DFT results

## InGaNAs (space group R3m), (11-20) surface, 7.6 Å film
PBE results
surface energy γ: 0.52 J m⁻²

## TiSiGe (space group P2/c), neutral titanium antisite on the silicon site, supercell of 24 atoms
PBE results
density of states N(E) averaged over approximately E_F ± 0.4 eV: 0.475 states/eV per atom

## scandium orthoaluminate (space group R32)
PBE results
ε_s: 17.1

## ordered W0.25Mo0.75Se0.5Te1.5 (space group P3m1), bismuth on the molybdenum site (site 1 of 3), 1 of 9 replaced
PBE results
remark: doubtful
total magnetic moment per cell: 0.000 μ_B
largest on-site spin moment: 0.000 μ_B

## trihafnium tetranitride (space group I-43d)
PBEsol results
bulk elastic modulus: 138 GPa
measured: Hf3N4 (phase not stated): bulk modulus 227 GPa

## WGeSi(100) surface (space group I4mm), film thickness 11.4 Å
optB86b-vdW results
remark: doubtful: it includes the strain energy of another functional's geometry
surface energy γ: 2.56 J m⁻²

## delafossite AgAlO2 (space group R-3m), Sc substituting for Al, 1 in 7
PBEsol results
computed largest E_g near the Fermi energy: 1.553 eV
computed occupied-unoccupied gap: 1.553 eV
measured: undoped AgAlO2 (3-layer polytype, R-3m): band gap 3.2 eV (powder, diffuse reflectance)

## ordered PtGe0.5Si0.5 (space group Pm), aluminum on the germanium site (site 4 of 4), 1 of 8 replaced
r²SCAN results
ΔE_sub: -1.46 eV

## fluorite-type LuH2 (space group Fm-3m), (110) surface, 5.3 Å film
r²SCAN results
density of states N(E) averaged over approximately E_F ± 0.2 eV: 0.291 states/eV per atom

## iron platinum, (110)-oriented slab, thickness ≈ 8 Å, Co substituted for the outermost Fe
vdW-DF-cx results
density of states N(E) averaged over approximately E_F ± 0.2 eV: 1.163 states/eV per atom
spin polarization near the Fermi level: -51.36 %
largest on-site spin moment: 2.983 μ_B

## ScInO3 (space group R3c)
r²SCAN results
electron effective mass m*: 0.40 m_0

## Sr2TiSnO6 (space group I4/m), (100) surface, 11.3 Å film
WC results
remark: doubtful: it includes the strain energy of another functional's geometry
surface energy γ: 1.17 J m⁻²

## ordered MoSSe0.5Te0.5 (space group Pm), ultrathin sheet, 2 ML
PBE results
harmonic average of the effective mass of holes over crystal directions: 1.995 m_0

## cubic barium metastannate, neutral tin interstitial, 35-atom cell, μ_i = μ_i(pure element)
r²SCAN results
remark: doubtful: it includes the strain energy of another functional's geometry
formation energy: 10.45 eV

## ordered Hf1.5Ti1.5CrN4 (space group Immm)
PBEsol results
density of states N(E) averaged over approximately E_F ± 0.4 eV: 0.410 states/eV per atom
spin polarization near the Fermi level: 5.46 %
largest on-site spin moment: 2.355 μ_B
E_mix (ref. Ti3CrN4 and Hf3CrN4, both P4/mmm): 19.52 meV/atom

## La2SSe2(11-20) surface (space group P-6m2), film thickness 9.3 Å
PBEsol results
computed minimum direct band gap: 1.020 eV

## ScCu (space group Cmcm)
PBE results
remark: doubtful: it includes the strain energy of another functional's geometry
E_f: -0.23 eV/atom

## ZnCd4MgSe6 (space group Cm)
mBJ results
computed largest E_g near the Fermi energy: 2.283 eV
computed occupied-unoccupied gap: 2.283 eV

## hexagonal GST-124 (space group R-3m)
r²SCAN results
computed bandgap energy: 0.00 eV

## AlYLuMg(110) surface (space group F-43m), film thickness 7.6 Å
PBEsol results
computed bandgap energy: 0.00 eV

## InGa4As5 (space group R3m), (11-20) surface, 8.3 Å film
PBE results
E_vac − E_VBM: 4.94 eV

## ordered Sc0.8Al0.2N(100) surface (space group C2/m), film thickness 18.0 Å
PET-OMat-S (machine-learned potential) results
surface energy γ: 3.05 J m⁻²

## ordered CsI0.5Br0.5 (space group I4/mmm), tellurium on the bromine site, 1-in-8 doping, with -0.8% equibiaxial strain parallel to (001)
r2SCAN+rVV10 results
remark: doubtful: it includes the strain energy of another functional's geometry
ΔE_sub: 3.29 eV

## TiTaNbC3 (space group I4mm)
PBE results
remark: doubtful: it includes the strain energy of another functional's geometry
E_f: -0.78 eV/atom

## AlPtCoTi (space group Pmmm)
PBEsol results
remark: doubtful: it includes the strain energy of another functional's geometry
E_f: -0.68 eV/atom

## InGaS2 (space group P-3m1), As substituting for S (next to 3 Ga), 25% As
LDA (VWN) results
remark: doubtful
total magnetic moment per cell: 0.169 μ_B
largest on-site spin moment: 0.040 μ_B

## L11 CuNi(11-20) surface, film thickness 3.7 Å
EAM (force field) results
surface energy γ: 2.88 J m⁻²

## Au6SbAsS6 (space group R3)
PBEsol results
electron effective mass m*: 0.29 m_0

## ordered Mg0.25Zn0.75O (space group P3m1), neutral zinc vacancy (site 2 of 3), supercell of 32 atoms
PBE results
remark: doubtful: the moment doesn't fit the electron count, so bands are partly filled on this k-mesh
total magnetic moment per cell: 1.846 μ_B
largest on-site spin moment: 0.331 μ_B

## NiPdSi(10-10) surface (space group P-62m), film thickness 5.3 Å
PBE results
density of states N(E) averaged over approximately E_F ± 0.2 eV: 0.416 states/eV per atom

## Sn2AuPd(11-20) surface (space group P-3m1), film thickness 6.4 Å
PBEsol results
density of states N(E) averaged over approximately E_F ± 0.2 eV: 0.515 states/eV per atom

## β-trisilicon tetranitride (space group P6_3/m)
vdW-DF-cx results
computed largest E_g near the Fermi energy: 4.297 eV
computed occupied-unoccupied gap: 4.297 eV
measured: Si3N4 (amorphous): band gap 5.0 eV (298 K)